First-principles data

Crystal; Space group; System; measured; Theory; Remark; Result
MgFe2O4; Imma; -; MgFe2O4 (inverse spinel, Fd-3m): bulk modulus 182 GPa (powder); PBE+D3; D3 may have made this false; bulk modulus 162 GPa
Ba2TiGe2O8; Cmm2; -; -; r²SCAN+rVV10; -; energy required to separate the solid into free neutral atoms 5.84 eV atom⁻¹
rock-salt KBr; -; -; bulk modulus 14.64 GPa (rocksalt, 298 K, isothermal, from compiled elastic constants); PBE+D3; -; bulk modulus 16 GPa
B2 PdAl; Pm-3m, #221; -; a = 3.053 Å (B2, high-temperature phase, 560-700 C); HSE06+D3; -; a 3.005 Å
Bi6Cu3S10I; Pnma; -; a = 17.476, b = 4.008, c = 27.391 Å (296 K, diffraction, on the paper's own axes); B3LYP; it relaxed far from the starting structure; "a 18.439 Å; length of lattice vector b 4.108 Å; unit-cell parameter c 28.104 Å"
pseudobrookite MgTi₂O₅; -; at the r2SCAN geometry; band gap 3.6 eV (298 K); CAM-B3LYP; -; calculated Eg 7.59 eV
Be4Si2O7(OH)2; Cmc21; -; volume 8.94 Å³/atom (diffraction); LAK; -; atomic volume 9.0 A^3/atom
antifluorite Mg2Ge; Fm-3m; -; formation enthalpy -115 kJ/mol; HSE; -; E_form -0.32 eV atom⁻¹
ReB₄; P6₃/mmc, #194; -; -; HSE06+D3; -; E_form -0.24 eV atom⁻¹
tetradymite-type Sb₂Te₂Se; -; -; -; optB88-vdW; -; "longitudinal sound velocity 3.11 km s⁻¹; transverse sound velocity vt 1.80 km s⁻¹; Debye temperature TD 181 K"
c-In₂O₃; -; -; formation enthalpy -930.9 kJ/mol (298 K); optB86b-vdW; -; E_form -1.73 eV atom⁻¹
Rh₂TiSn; I4/mmm, #139; -; -; PET-OMat (a learned potential that was trained on PBE), at its own relaxed structure and not DFT's; -; atomic volume 15.8 A^3/atom
KTP-type KTiO(AsO₄); -; -; volume 14.57 Å³/atom (diffraction); GGA-PBEsol; -; atomic volume 14.6 A^3/atom
rock-salt LiH; -; -; volume 8.16 Å³/atom (diffraction); HSEsol; -; atomic volume 7.8 A^3/atom
rock-salt YbS; -; -; volume 22.87 Å³/atom (diffraction); r²SCAN+D4; -; atomic volume 21.2 A^3/atom
Li4GeS4; Pnma; -; volume 18.59 Å³/atom (diffraction); HSE; -; atomic volume 18.6 A^3/atom